HISS predicts that a Co-on-Cd substitution (Co_Cd) in chalcopyrite cadmium germanium phosphide (substitution level 1/10) has a calculated largest spacing between adjacent energy levels near the Fermi level of 2.072 eV, a calculated occupied-unoccupied gap of 2.072 eV, a total spin magnetic moment of the cell of 3 μB and a highest spin moment of any atom of 2.573 μB. Experiment gives undoped CdGeP2 (I-42d) a band gap of 1.8 eV.

HSE06 predicts that a Zn-on-In substitution (Zn_In) in CaInCl3 in Cmcm (substitution level 1/6) has a calculated largest spacing between adjacent energy levels near the Fermi level of 1.835 eV, a calculated occupied-unoccupied gap of 1.835 eV, a total spin magnetic moment of the cell of 1 μB and a highest spin moment of any atom of 0.391 μB.

HSE06 gives a neutral Se antisite on the Te site (Se_Te) (site 2 of 3) in K2Sb2SeTe3 in P1 (supercell of 32 atoms) a calculated largest spacing between adjacent energy levels near the Fermi level of 1.589 eV and a calculated occupied-unoccupied gap of 1.589 eV.

GW (G0W0@r²SCAN) predicts that a neutral Sn antisite on the Pt site (Sn_Pt) (next to 3 S and 3 Se) in SnPt3S3Se5 in Pm (supercell of 24 atoms) has a calculated largest spacing between adjacent energy levels near the Fermi level of 0.952 eV and a calculated occupied-unoccupied gap of 0.952 eV.

PBEsol+D3(BJ) gives Ga6PAs5 in P31m a calculated largest spacing between adjacent energy levels near the Fermi level of 0.673 eV and a calculated occupied-unoccupied gap of 0.673 eV.

DD-PBE0 predicts that GeSi2N4 in P21/m has a calculated largest spacing between adjacent energy levels near the Fermi level of 5.788 eV and a calculated occupied-unoccupied gap of 5.788 eV.

HISS gives a Pt-on-Li substitution (Pt_Li) in Cs2LiPO4 in Cmc21 (substitution level 1/4) (remark: doubtful) a calculated largest spacing between adjacent energy levels near the Fermi level of 3.284 eV.

r²SCAN0 gives Ga8P5Sb3 in R3 a calculated largest spacing between adjacent energy levels near the Fermi level of 0.966 eV and a calculated occupied-unoccupied gap of 0.966 eV.

PBEsol gives GaAl3As4 in I-42m a calculated largest spacing between adjacent energy levels near the Fermi level of 1.346 eV and a calculated occupied-unoccupied gap of 1.346 eV. When Ga0.25Al0.75As (alloy, F-43m) is measured, the band gap is 2.0 eV (300 K, indirect, Schottky barrier photoresponse).

LDA predicts that a Br-on-F substitution (Br_F) in BaZnCO3F2 in P63/m (substitution level 1/12) has a calculated largest spacing between adjacent energy levels near the Fermi level of 4.660 eV and a calculated occupied-unoccupied gap of 4.660 eV.

r2SCAN predicts that Sn6SiO8 in F-43m has a calculated largest spacing between adjacent energy levels near the Fermi level of 1.727 eV and a calculated occupied-unoccupied gap of 1.727 eV.

r²SCANh gives Al5P2As2Sb in R3m a calculated largest spacing between adjacent energy levels near the Fermi level of 1.074 eV and a calculated occupied-unoccupied gap of 1.074 eV.

M11 predicts that HfZr3S4Se4 in P1 has a calculated largest spacing between adjacent energy levels near the Fermi level of 5.727 eV and a calculated occupied-unoccupied gap of 5.727 eV.

SCAN+rVV10 gives a Ra-on-K substitution (Ra_K) in tetragonal potassium niobate (substitution level 1/6) a calculated largest spacing between adjacent energy levels near the Fermi level of 2.093 eV and a calculated occupied-unoccupied gap of 0.000 eV.

HSEsol predicts that a Te-on-Se substitution (Te_Se) (site 1 of 2) in scandium(III) selenide (Sc2Se3) in Fddd (substitution level 1/24) has a calculated largest spacing between adjacent energy levels near the Fermi level of 1.284 eV and a calculated occupied-unoccupied gap of 1.284 eV. Experimentally, undoped Sc2Se3 (Fddd) has a band gap of 2.13 eV.

HSE06 predicts that a neutral O-site vacancy (V_O) (site 2 of 2) in La3LuO6 in R-3 (supercell of 40 atoms) has a calculated largest spacing between adjacent energy levels near the Fermi level of 3.691 eV and a calculated occupied-unoccupied gap of 1.611 eV.

PBEsol gives a Pb-on-Al substitution (Pb_Al) (next to 2 As and 2 Sb) in Al4PAsSb2 in Amm2 (substitution level 1/24) a calculated largest spacing between adjacent energy levels near the Fermi level of 0.444 eV and a calculated occupied-unoccupied gap of 0.000 eV.

PBEsol0 gives tetragonal strontium titanate a calculated largest spacing between adjacent energy levels near the Fermi level of 4.116 eV and a calculated occupied-unoccupied gap of 4.116 eV. In experiments on it, the band gap is 3.26 eV (perovskite, single crystal, 3 K, optical absorption).

HSE06 gives a neutral Mg-site vacancy (V_Mg) (next to 4 Se and 2 Te) in Mg2Pb2Se3Te in P1 (supercell of 32 atoms) a calculated largest spacing between adjacent energy levels near the Fermi level of 1.578 eV and a calculated occupied-unoccupied gap of 0.000 eV.

HSE06+D3(BJ) predicts that Sb substituting for S (site 2 of 3) in In2S3 in P1 (1 in 21) (remark: doubtful) has a calculated largest spacing between adjacent energy levels near the Fermi level of 0.745 eV. Measurements on undoped In2S3 (beta, tetragonal, I41/amd) find a band gap of 2.0 eV (single crystal, optical absorption).

DD-r²SCANH predicts that a Sb-on-Mg substitution (Sb_Mg) in CaTi2O4-type magnesium aluminate (substitution level 1/10) (remark: doubtful) has a calculated largest spacing between adjacent energy levels near the Fermi level of 3.570 eV.

HSE06 predicts that a neutral B vacancy in K3BP2 in C2/c (24-atom cell) has a calculated largest spacing between adjacent energy levels near the Fermi level of 0.868 eV, a calculated occupied-unoccupied gap of 0.868 eV, a total spin magnetic moment of the cell of 1 μB and a highest spin moment of any atom of 0.184 μB.

HSE06 predicts that a neutral I-site vacancy (V_I) in vacancy-ordered double perovskite cesium tellurium iodide (supercell of 36 atoms) has a calculated largest spacing between adjacent energy levels near the Fermi level of 1.174 eV, a calculated occupied-unoccupied gap of 1.174 eV, a total spin magnetic moment of the cell of 1 μB and a highest spin moment of any atom of 0.403 μB. As measured, undoped Cs2TeI6 (Fm-3m) has an optical gap of 1.59 eV (approximate, UV-visible diffuse reflectance).

r²SCANh gives zinc-blende gallium nitride a calculated largest spacing between adjacent energy levels near the Fermi level of 2.890 eV and a calculated occupied-unoccupied gap of 2.890 eV. As measured, it has a band gap of 3.3 eV (zincblende, 0 K).